Compound; Space group; Case; measured; Method; Remark; Result
WHf2S5Te; P3m1; -; -; LDA; -; theoretical energy band gap 0.00 eV
tetragonal Sr2PdAgN (strontium palladium silver nitride); #123; -; -; HSE03; -; DOS near EF (about ±0.2 eV) 0.406 states/eV per atom
orthorhombic intermetallic Ba2MgCdGa6; #21; -; -; MS2; doubtful: it includes the strain energy of another functional's geometry; E_f -0.41 eV atom⁻¹
rhombohedral GeSbSe3; #148; -; -; r2SCAN+D3(BJ); -; conduction-band effective mass 0.13 m0
SrPtSi3; I4mm; at 5 GPa; -; PBEsol; -; cell volume per atom 17.4 Å3/atom
tetragonal intermetallic Co2PtNi; #139; biaxial ε∥ = -1%, (100) plane; -; HSE06; -; theoretical energy band gap 0.00 eV
rhombohedral nickel cyanamide; #166; -; -; PBEsol; -; E_f 0.24 eV atom⁻¹
rutile magnesium difluoride; #136; Pnnm starting model; volume = 10.73 Å³/atom (diffraction); PET-MAD-S 1.6+D3(BJ) (machine-learned potential); -; cell volume per atom 10.7 Å3/atom